DFT results

| crystal | space group | case | expt. | method | result |
|---|---|---|---|---|---|
| thiospinel CuTi2S4 | Fd-3m | - | volume 17.89 Å³/atom (293 K, diffraction) | r2SCAN meta-GGA | cell volume per atom 17.7 Å^3/atom |
| orthorhombic Al6NbTi | Cmmm | Sn_Al defect (site 2 of 3), 2.78% Sn doping | - | DFT (PBE) | average DOS within approximately ±0.4 eV of the Fermi level 0.316 states/eV per atom |
| cubic LaO | Fm-3m | - | - | SevenNet-l3i5 (machine-learned potential) | cell volume per atom 17.2 Å^3/atom |
| AlCu | Pmmn | - | - | r2SCAN meta-GGA | average DOS within approximately ±0.2 eV of the Fermi level 0.229 states/eV per atom; average Fermi velocity 8.924 10⁵ m/s |